Calculated properties

crystal  space group  system  method  remark  volume [Å^3/atom]  measured
zinc silicon nitride (ZnSiN2)  P3m1  under biaxial strain of +2.4% in the (0001) plane  PBEsol  -  10.8  -
GaB5N3P3  P3m1  at a pressure of 4.5 GPa  rev-vdW-DF2  -  9.5  -
PtCoSi  F-43m  -  r2SCAN  -  13.6  -
ordered Hf0.5Ti0.5GeO4  Pmm2  +1% [010] uniaxial strain  PET-OMat-S+D3(BJ) (machine-learned potential)  -  11.3  -
LiOH  P4/nmm  -2.4% uniaxial strain along [110]  PET-MAD-S 1.6+D3(BJ) (machine-learned potential)  -  8.2  unstrained LiOH (P4/nmm): volume 9.08 Å³/atom (diffraction)
B2NP  P-6m2  -  rev-vdW-DF2  -  13.2  -
Sb2Se2Te  R3m  +1.5% biaxial strain in the (0001) plane  PET-MAD-S 1.6+D3(BJ) (machine-learned potential)  -  29.3  unstrained Sb2Se2Te (R3m): volume 28.79 Å³/atom (diffraction)
ordered ZnSn0.5Ge0.5O3  R3  +1.5% [0001] uniaxial strain  PBEsol  -  10.5  -
SnGe13  Cm  under biaxial strain of -1% in the (010) plane  LDA  -  22.2  -
alpha-Al2O3  R-3c  -  PET-OMat-S (machine-learned potential)  -  8.8  volume 8.50 Å³/atom (diffraction)
BeAl  P-6m2  at a pressure of 16 GPa  LAK  -  11.1  -
Pb3SnTi2O9  Cmmm  -  LDA  -  12.4  -
TiWNiCu  P4mm  -  PBEsol  -  13.3  -
Ba2LaTaO6  R-3  -  PBEsol  -  16.0  -
Ru2PtCuAl2  P4mm  -  PBE  not the ground state  13.8  -
ordered Cd0.6Hg0.2Zn0.2Se  Cm  -  MACE-MPA-0 (machine-learned potential)  -  29.0  -
GeSi3C3Sn  C2  under biaxial strain of +4.5% in the (001) plane  PBEsol  -  14.7  -
orthorhombic tin monoselenide  Pnma  under biaxial strain of +2.4% in the (100) plane  LDA  -  26.5  unstrained SnSe (Fm-3m): volume 27.27 Å³/atom (diffraction)
GaAl5P3Sb3  Cm  -  LDA  -  24.2  -
NaNbSe2  P63/mmc  under biaxial strain of +2.4% in the (0001) plane  PBEsol  -  20.6  unstrained NaNbSe2 (P63/mmc): volume 20.10 Å³/atom (diffraction)
ordered Ta0.5Nb0.5Co2  F-43m  -  MACE-MPA-0 (machine-learned potential)  -  12.8  -
Co2GeSi  P21  -2.4% biaxial strain in the (100) plane  PBE  -  11.4  -
Ru3Ni5Ge2Si2  P3m1  -  MACE-MPA-0 (machine-learned potential)  -  12.2  -
face-centered cubic zirconium  -  -  WC  -  22.3  Zr (Im-3m): volume 23.72 Å³/atom (diffraction)
cobalt (Co)  Fm-3m  -  PW91  -  11.0  volume 11.13 Å³/atom (diffraction)
beta-tungsten monoboride  Cmcm  -  r2SCAN  -  10.4  WB (I41/amd): volume 10.27 Å³/atom (diffraction)
Mg2HgZnO4  P4mm  -  PBE  -  11.8  -
Mn2Ni2N  Cmmm  -  MACE-MPA-0 (machine-learned potential)  -  11.0  -
SnWO5  Pm  -1.2% [001] uniaxial strain  SevenNet-l3i5 (machine-learned potential)  -  14.2  -
ordered Mg0.25Hg0.25Zn0.5Te  P-4m2  -0.75% [100] uniaxial strain  PET-OMat-S (machine-learned potential)  -  32.4  -
Sc2AlN3  P-3m1  -  LDA  -  9.9  -
HfVO4  Pc  under biaxial strain of -2% in the (001) plane  r2SCAN  -  10.3  -